Calculated properties

formula & space group & case & theory & remark & result & experimental value \\
\hline
NaSi3BO8 & P-1 & - & r2SCAN+D4 & - & heat of formation -2.89 eV/atom & - \\
cubic TiBr₄ & - & - & HSE06+D3 & - & volume per atom 33.4 Å3/atom & volume = 35.67 Å³/atom (diffraction) \\
YbB₆ & No. 221 & - & r2SCANh & - & ΘD 627 K & Debye temperature = 265 K \\
delta-Er₂S₃ & - & - & vdW-DF2 & - & a-axis length 10.272 Å; b lattice parameter 4.069 Å; c-axis lattice parameter 18.011 Å; beta 98.61 deg & - \\
GdAl2 & Fd-3m & - & RPBE & - & spin moment of gadolinium 7.18 μB & - \\
KPb₂Cl₅ & No. 14 & - & DFT (r2SCAN) & it relaxed far from the starting structure & cohesive energy E_coh 3.23 eV/atom & - \\
α-K₂Hg₃Sn₂S₈ & - & after r2SCAN+rVV10 structural relaxation & G₀W₀@HSE06 & - & computed electronic band gap 2.72 eV & band gap = 2.4 eV (α, orthorhombic) \\
rock-salt BaO & - & - & DFT (LDA) & - & computed minimum direct band gap 1.68 eV & smallest direct gap = 3.98 eV (NaCl type, single crystal, 2 K, direct gap at X point) \\
tetragonal CsPb₂Br₅ & - & - & vdW-DF-cx & - & single-crystal elastic constant C33 17.4 GPa; single-crystal elastic constant C44 10.5 GPa; single-crystal elastic constant C66 18.0 GPa & - \\
spherocobaltite (CoCO₃) & - & - & r2SCAN+rVV10 & - & compression modulus 142 GPa & bulk modulus = 125 GPa \\
FeB-type TiSi & - & - & r2SCAN+D4 & - & a-axis length 6.486 Å; b lattice parameter 3.623 Å; c-axis lattice parameter 4.977 Å & a = 6.55, b = 3.64, c = 4.99 Å (published cell of synthetic TiSi, on the paper's own axes) \\
NdB₆ & No. 221 & - & DFT (PBEsol) & - & heat of formation -0.47 eV/atom & formation enthalpy = -327 kJ/mol (at 298 K) \\
K₂SO₄ & No. 62 & - & HSEsol & without LO-TO splitting & highest phonon wavenumber at q = 0 (without LO–TO splitting) 1209 cm^-1 & highest zone-centre phonon = 1146 cm⁻¹ (powder, Raman) \\
DyVO4 & I41/amd & - & rVV10 & - & effective isotropic shear modulus μ 50.2 GPa; Young's modulus of a randomly oriented polycrystal 134 GPa; orientation-averaged Poisson's ratio 0.336; single-crystal elastic constant C11 251 GPa; single-crystal elastic constant C12 48.5 GPa; single-crystal elastic constant C13 84.8 GPa & C11 = 242 GPa (tetragonal I4_1/amd, 298 K, Brillouin scattering), C12 = 50 GPa (tetragonal I4_1/amd, 298 K, Brillouin scattering) \\
SrGeO₃ & No. 221 & - & r2SCAN+D4 & - & volume per atom 10.9 Å3/atom & SrGeO3 (C2/c): volume = 15.91 Å³/atom (293 K, diffraction) \\
La₂O₂(SO₄) & No. 15 & - & BLYP & - & a-axis length 14.652 Å; b lattice parameter 4.375 Å; c-axis lattice parameter 8.565 Å; beta 107.19 deg & a = 14.362, b = 4.288, c = 8.391 Å (single crystal, single-crystal diffraction, on the paper's own axes) \\